C14 Cr2Ti by HSE06 => volume 13 Å³ per atom [experimental value: volume 14.05 Å³/atom (diffraction)]
MnCuSr2O3Se (space group #129) by PBEsol => density of states within about 0.4 eV of the Fermi level 0.194 states/eV per atom, spin polarisation near the Fermi level 78.28 %, largest spin moment on one atom 3.480 μB [experimental value: ordered moment 3.76 μB (for Mn, neutron powder diffraction)]
SnSeS (space group #10) by PBEsol => formation energy -0.2 eV per atom
Ga2Ge3S3Te3 (space group #160) by HSE12s => calculated band gap 0.0 eV
Am (space group #139) by PBEsol (remark: doubtful) => lattice constant c 4.038 Å, mean distance to the nearest neighbour 3.132 Å
SnAlPd2 (space group #14), ε_[001] = -1.6%, uniaxial by r2SCAN+D3(BJ)-ATM => volume 17 Å³ per atom
VTiNb2O8 (space group #65) by PBEsol => density of states within about 0.4 eV of the Fermi level 0.457 states/eV per atom, spin polarisation near the Fermi level 55.17 %, largest spin moment on one atom 1.430 μB
C10H20N6NiO8S2 (space group #2), at a pressure of 2 GPa by r2SCAN+D3(BJ) => lowest optical phonon at the zone centre (negative if imaginary) 73.71 cm⁻¹
Fe14MnSi (space group #65), +2.25% strain along the [100] axis, no transverse cell relaxation by r2SCAN => net magnetic moment 2.3 μB per atom
Au2Ni (space group #12) by PBEsol => volume 15 Å³ per atom
Ga3PBi2 (space group #123) by MS-PBEl => formation energy 0.2 eV per atom
Sr3Cr2N8 (space group R-3m) by PBEsol => net magnetic moment 0.4 μB per atom
LiTaRhTl (space group F-43m) by r2SCAN => Poisson's ratio (Hill average) 0.335, longitudinal speed of sound in a polycrystal 4.250 km/s, transverse speed of sound in a polycrystal 2.117 km/s, elastic Debye temperature 280.4 K
paramontroseite VO2 (space group #62), under biaxial strain of -1.6% in the (010) plane by HSE06 => net magnetic moment 0.3 μB per atom
Al3PO7 (space group #160) by LDA => calculated smallest direct gap 5.508 eV
ZrZnO3 (space group #62) by PBEsol => volume 11 Å³ per atom
Co2RuTa (space group #139), +1.6% biaxial strain parallel to (001), zero out-of-plane strain by PET-OMat-S (machine-learned potential) => energy relative to the unstrained cell 10.97 meV/atom, mean in-plane stress, positive in tension 8.123 GPa
Sn4CoLa (space group #63) by LDA (remark: doubtful: it includes the strain energy of another functional's geometry) => formation energy -0.4 eV per atom
NiVNb2 (space group #40), ε_[010] = +1.6%, uniaxial by r2SCAN => lattice constant a 4.975 Å, lattice constant b 7.073 Å, lattice constant c 6.881 Å, density 8.106 g/cm³, mean distance to the nearest neighbour 2.521 Å, shortest distance from V to its first shell of neighbours 2.450 Å
Cu2MgSiS2TeSe (space group #9) by r2SCAN => density of states within about 0.4 eV of the Fermi level 0.379 states/eV per atom, energy relative to the Cm order with 67% unlike pairs 138.6 meV/atom
PdNiPt2Zr4 (space group #1), P1 ordered phase, 67% dissimilar pairs by PET-OMat-S (machine-learned potential) => transverse speed of sound in a polycrystal 2.095 km/s, elastic Debye temperature 265.0 K
SrBa2O3 (space group #71), Immm-type ordering by SevenNet-0 (machine-learned potential) => volume 21 Å³ per atom
Hg2ZnTe3 (space group Immm) by r2SCAN+rVV10 => formation energy -0.1 eV per atom
V2AlN (space group P63/mmc), on the lattice of Ti2AlN by PBEsol => density of states within about 0.2 eV of the Fermi level 0.817 states/eV per atom